{"compound": "Ti2U", "space_group": "Fd-3m", "method": "HSEsol", "calculated band gap Eg [eV]": 0.00}
{"compound": "MgAgInSe2S", "space_group": "P1", "system": "P1 order with 56% unlike pairs", "method": "MACE-MPA-0 (machine-learned potential)", "Voigt–Reuss–Hill shear modulus [GPa]": 13.34, "aggregate Young's modulus Y (VRH) [GPa]": 36.32, "max. Γ phonon freq. (computed cell) [cm⁻¹]": 327.5, "energy relative to the Cm ordering [meV per atom]": -12.63, "Poisson's ratio (Voigt–Reuss–Hill average)": 0.362, "longitudinal sound velocity vl (polycrystalline) [km/s]": 3.717}
{"compound": "AuBiCs2", "space_group": "Cmcm", "system": "+3% isotropic strain within the (001) plane", "method": "HSE06", "length of lattice vector a [Å]": 12.30, "b-axis length [Å]": 8.352, "unit-cell edge length c [Å]": 7.274, "D_calc [g/cm^3]": 5.970, "⟨dNN⟩ [Å]": 3.262, "shortest Bi–neighbor distance in the first coordination shell [Å]": 2.752}
{"compound": "Au2CTa2", "space_group": "R-3m", "method": "GGA-PBEsol", "cell volume per atom [Å³/atom]": 15.0}
{"compound": "TaNbFe4Pt2", "space_group": "P4/mmm", "system": "no spin", "method": "GGA-PBEsol", "near-Fermi-level density of states (DOS, window half-width ≈ 0.4 eV) [states/eV per atom]": 1.218, "energy relative to the ferromagnetically initialized state [meV per Fe atom]": 47.40}
{"compound": "KLiRbSb", "space_group": "P-6m2", "method": "SevenNet-l3i5 (machine-learned potential)", "bulk elastic modulus [GPa]": 16}
{"compound": "CdRb2Sb2Sr", "space_group": "P-4m2", "method": "HSEsol", "calculated minimum vertical band gap [eV]": 1.088}
{"compound": "Cu2InLaTe4", "space_group": "P2/m", "method": "r²SCAN", "remark": "doubtful: the gap is so narrow that the bands may be crossed or inverted", "calculated band gap Eg [eV]": 0.10}
{"compound": "Hf2S6V", "space_group": "R-3", "system": "at a pressure of 1 GPa", "method": "vdW-DF2", "net magnetic moment μ [μB/atom]": 0.12}
{"compound": "Pr2Zr2O5S2", "space_group": "I4/mmm", "system": "+1.5% biaxial strain in the (001) plane", "method": "GGA-PBEsol", "net magnetic moment μ [μB/atom]": 0.36}
{"compound": "PZT 50/50", "space_group": "Pmm2", "system": "-0.75% isotropic strain within the (001) plane", "method": "GGA-PBEsol", "remark": "without LO-TO splitting", "highest-frequency Γ mode without LO–TO splitting [cm⁻¹]": 725}
{"compound": "Ca3Fe2NbS9", "space_group": "P-3m1", "method": "HSE06", "net magnetic moment μ [μB/atom]": 0.67}
{"compound": "Al2LaSi2", "space_group": "P4/mmm", "method": "WC", "remark": "doubtful", "near-Fermi-level density of states (DOS, window half-width ≈ 0.2 eV) [states/eV per atom]": 0.457}
{"compound": "erbium oxyfluoride", "space_group": "R-3m", "system": "+2% isotropic strain within the (0001) plane", "method": "GGA-PBEsol", "strain perpendicular to the (0001) plane [%]": -1.885}
{"compound": "BIn3P4", "space_group": "Amm2", "method": "MACE-MPA-0 (machine-learned potential)", "Debye temperature from elastic constants [K]": 289.4}
{"compound": "ScHf2Fe9", "space_group": "R-3m", "system": "-3% uniaxial strain along [0001]", "method": "r²SCAN", "calculated band gap Eg [eV]": 0.00}
{"compound": "AgAu4PdSn2", "space_group": "Pmm2", "method": "GGA-PBEsol", "heat of formation [eV per atom]": -0.12}
{"compound": "rammelsbergite (NiAs2)", "space_group": "Pnnm", "system": "+0.75% biaxial strain in the (001) plane", "observed": "unstrained NiAs2 (Pnnm): volume = 16.29 Å³/atom (diffraction)", "method": "r²SCAN", "cell volume per atom [Å³/atom]": 16.4}
{"compound": "MoTaW5", "space_group": "Fmm2", "system": "-4.5% isotropic strain within the (001) plane", "method": "EAM (force field)", "cell volume per atom [Å³/atom]": 15.2}
{"compound": "AlGaIn5P7", "space_group": "R3m", "system": "(0001)-plane biaxial strain: +2.4%, cell clamped out of plane", "method": "GGA-PBEsol", "calculated minimum vertical band gap [eV]": 0.446}
{"compound": "As2Hf2PdRu", "space_group": "I-42d", "method": "GW (G0W0@r²SCAN)", "calculated minimum vertical band gap [eV]": 0.716}
{"compound": "C2H12F6N6Ti", "space_group": "C2/m", "system": "at 2 GPa", "method": "PET-OMat-S+D3(BJ) (machine-learned potential)", "cell volume per atom [Å³/atom]": 8.9}
{"compound": "C4Hf2ScTi", "space_group": "P2/m", "method": "PET-OMAD-S (machine-learned potential)", "remark": "without LO-TO splitting", "highest-frequency Γ mode without LO–TO splitting [cm⁻¹]": 670}
{"compound": "AsS3Si", "space_group": "C2/m", "method": "vdW-DF-cx", "heat of formation [eV per atom]": -0.49}